{"formula": "triclinic MoFe6O12", "sg": "P1, #1", "xc": "PBE+U", "lattice parameter a [Å]": 5.948, "b [Å]": 5.950, "cell parameter along the c axis [Å]": 5.956}
{"formula": "tetragonal ordered AlP0.75As0.25", "sg": "I-42m, #121", "xc": "PBEsol", "lattice parameter a [Å]": 5.522, "cell parameter along the c axis [Å]": 11.04, "theoretical density [g/cm3]": 2.720, "average distance from each atom to its closest neighbor [Å]": 2.380, "shortest bond length from P to its first coordination sphere [Å]": 2.368, "distance from P to its farthest first-shell neighbor [Å]": 2.378}
{"formula": "tetragonal ordered HfGe0.5Si0.5Te", "sg": "P-4m2, #115", "case": "+3% isotropic strain within the (001) plane", "xc": "PBEsol", "lattice parameter a [Å]": 3.812, "cell parameter along the c axis [Å]": 8.441, "theoretical density [g/cm3]": 9.651, "average distance from each atom to its closest neighbor [Å]": 2.811, "shortest bond length from Si to its first coordination sphere [Å]": 2.696, "distance from Si to its farthest first-shell neighbor [Å]": 2.814}
{"formula": "PbGeTi2O6", "sg": "P4/mmm", "case": "at 10 GPa", "xc": "PBEsol", "lattice parameter a [Å]": 3.823, "cell parameter along the c axis [Å]": 7.633, "theoretical density [g/cm3]": 7.020, "average distance from each atom to its closest neighbor [Å]": 2.056, "shortest bond length from Pb to its first coordination sphere [Å]": 2.703, "distance from Pb to its farthest first-shell neighbor [Å]": 2.750}
{"formula": "hexagonal LaB2", "sg": "P6/mmm, #191", "case": "-1.5% isotropic strain within the (11-20) plane", "xc": "PBEsol", "lattice parameter a [Å]": 3.265, "cell parameter along the c axis [Å]": 4.196, "theoretical density [g/cm3]": 6.800, "average distance from each atom to its closest neighbor [Å]": 2.178, "shortest bond length from B to its first coordination sphere [Å]": 1.858, "distance from B to its farthest first-shell neighbor [Å]": 1.915}
{"formula": "tetragonal Mn2Ba2OSe2F2", "sg": "I4/mmm, #139", "case": "ferromagnetic", "xc": "PBEsol", "lattice parameter a [Å]": 4.234, "cell parameter along the c axis [Å]": 19.31, "theoretical density [g/cm3]": 5.721, "average distance from each atom to its closest neighbor [Å]": 2.484, "lab value": "Mn2Ba2OSe2F2 (I4/mmm): a = 4.276, c = 19.592 Å (powder, 295 K, X-ray Rietveld refinement)"}
{"formula": "hexagonal WS3 (tungsten trisulphide)", "sg": "P6/mmm, #191", "xc": "PBEsol", "lattice parameter a [Å]": 9.031, "cell parameter along the c axis [Å]": 4.638, "theoretical density [g/cm3]": 4.258, "average distance from each atom to its closest neighbor [Å]": 2.324, "shortest distance between tungsten and a neighbouring atom [Å]": 2.319}
{"formula": "BeGeAs2", "sg": "P3m1", "xc": "PBEsol", "lattice parameter a [Å]": 3.803, "cell parameter along the c axis [Å]": 6.280, "theoretical density [g/cm3]": 4.887, "average distance from each atom to its closest neighbor [Å]": 2.299}
{"formula": "trigonal MoWCSi", "sg": "P3m1, #156", "xc": "PBEsol", "lattice parameter a [Å]": 2.961, "cell parameter along the c axis [Å]": 6.509, "theoretical density [g/cm3]": 10.75, "average distance from each atom to its closest neighbor [Å]": 2.278, "shortest bond length from Mo to its first coordination sphere [Å]": 2.209, "distance from Mo to its farthest first-shell neighbor [Å]": 2.209}
{"formula": "Sb2O3", "sg": "P-3m1", "case": "at 3 GPa", "xc": "PBE", "lattice parameter a [Å]": 3.789, "cell parameter along the c axis [Å]": 5.660, "theoretical density [g/cm3]": 6.878, "average distance from each atom to its closest neighbor [Å]": 2.269, "⟨dNN⟩ (Sb site, 7-fold coordination) [Å]": 2.408, "lab value": "Sb2O3 (phase not stated) at ambient pressure: density 5.6 g/cm³"}
{"formula": "tetragonal ordered Hf0.5Zr0.5CO4", "sg": "I-4m2, #119", "case": "under 1.5 GPa", "xc": "PBEsol", "lattice parameter a [Å]": 6.367, "cell parameter along the c axis [Å]": 5.433, "theoretical density [g/cm3]": 6.359, "average distance from each atom to its closest neighbor [Å]": 1.520, "shortest bond length from O to its first coordination sphere [Å]": 1.396, "distance from O to its farthest first-shell neighbor [Å]": 1.396}
{"formula": "α′-Ag3In", "sg": "Pm-3m", "xc": "PBEsol", "lattice parameter a [Å]": 4.138, "theoretical density [g/cm3]": 10.28, "average distance from each atom to its closest neighbor [Å]": 2.926, "lab value": "a = 4.144 Å (diffraction)"}
{"formula": "cubic MoCaO3", "case": "under 2 GPa", "xc": "PBEsol", "lattice parameter a [Å]": 3.897, "theoretical density [g/cm3]": 5.165, "average distance from each atom to its closest neighbor [Å]": 2.110, "⟨dNN⟩ (Ca site, 12-fold coordination) [Å]": 2.755, "lab value": "MoCaO3 (perovskite type, Pnma) at ambient pressure: density 5.171 g/cm³ (X-ray cell volume)"}
{"formula": "o-Ni4B3", "xc": "r2SCAN", "lattice parameter a [Å]": 11.84, "b [Å]": 2.979, "cell parameter along the c axis [Å]": 6.516, "theoretical density [g/cm3]": 7.719, "average distance from each atom to its closest neighbor [Å]": 1.985, "shortest bond length from Ni to its first coordination sphere [Å]": 2.009, "lab value": "a = 11.954, b = 2.982, c = 6.568 Å (diffraction, on the paper's own axes), density 7.55 g/cm³ (o-Ni4B3, orthorhombic)"}
{"formula": "monoclinic VTaO5", "sg": "Pm, #6", "xc": "PBE", "lattice parameter a [Å]": 3.838, "b [Å]": 3.678, "cell parameter along the c axis [Å]": 6.582, "theoretical density [g/cm3]": 5.736, "average distance from each atom to its closest neighbor [Å]": 1.828, "β (conventional cell) [°]": 103.7}
{"formula": "trigonal RhRu5", "sg": "P-3m1, #164", "case": "-1.2% isotropic strain within the (0001) plane", "xc": "PBE", "lattice parameter a [Å]": 2.690, "cell parameter along the c axis [Å]": 25.98, "theoretical density [g/cm3]": 12.40, "average distance from each atom to its closest neighbor [Å]": 2.646, "shortest bond length from Rh to its first coordination sphere [Å]": 2.690, "distance from Rh to its farthest first-shell neighbor [Å]": 2.705}